Calculations on kyawthuite (BiSbO4) (C2/c, no. 15) with HSE06 hybrid DFT yield a computed E_gap of 4.29 eV.
With DD-RSH-CAM with spin-orbit coupling, we obtain for CuAl3SiAs4Te (P1, no. 1) a computed E_gap of 1.68 eV.
Calculations on orthorhombic MoO3 with HSE06 hybrid DFT yield a computed E_gap of 3.28 eV. Measurements on it find a band gap of 3.2 eV (orthorhombic alpha-MoO3).
With r2SCAN+rVV10, we obtain for Cs2SnSbF (R3m, no. 160) a computed E_gap of 1.08 eV.
With HSE06 hybrid DFT, we obtain for Hf2TiSnB4 (P-6m2, no. 187) a computed E_gap of 0.00 eV.
Calculations on BaY2ReIrH12 (R3m, no. 160) with r2SCAN meta-GGA yield a computed E_gap of 1.27 eV.
With HSE06 hybrid DFT, we obtain for Zr2GeN4 (Fd-3m, no. 227) a computed E_gap of 0.00 eV.
Calculations on NiGe2O6 (P42/mnm, no. 136) with HSE06 hybrid DFT yield a computed E_gap of 1.59 eV.
With DD-r2SCANH with spin-orbit coupling, we obtain for Mg2Mo3O8 (R3m, no. 160) a computed E_gap of 2.99 eV.
With GW (G0W0@r2SCAN), we obtain for NaNbO2 (P63/mmc, no. 194) a computed E_gap of 2.33 eV.
Calculations on AgNiAuO4 (P2/m) with HSE06 hybrid DFT yield a computed E_gap of 0.99 eV.
Calculations on Ag6MoSiO8 (I41/amd, no. 141) with r2SCAN meta-GGA yield a computed E_gap of 0.00 eV.
With HSE06 hybrid DFT, we obtain for ZnBeP2ON4 (Cmc21, no. 36) a computed E_gap of 4.23 eV.
Calculations on GeSi3C4 (Pmn21) with HSE06 hybrid DFT yield a computed E_gap of 3.23 eV.
With r2SCAN meta-GGA, we obtain for MgCo6GaGe5 (P-6m2) a computed E_gap of 0.00 eV.
With HSE06 hybrid DFT, we obtain for Ru2TiGe (P63/mmc, no. 194) a computed E_gap of 0.00 eV.